[PBEsol] GeSc2Se2Te2, sheet, +1% biaxial strain in its plane: DOS within ~0.2 eV of EF = 0.284 states/eV per atom
[r²SCAN] B2 AuTi: mean atomic volume = 17.3 Å^3/atom; vs expt.: volume 17.23 Å³/atom (diffraction)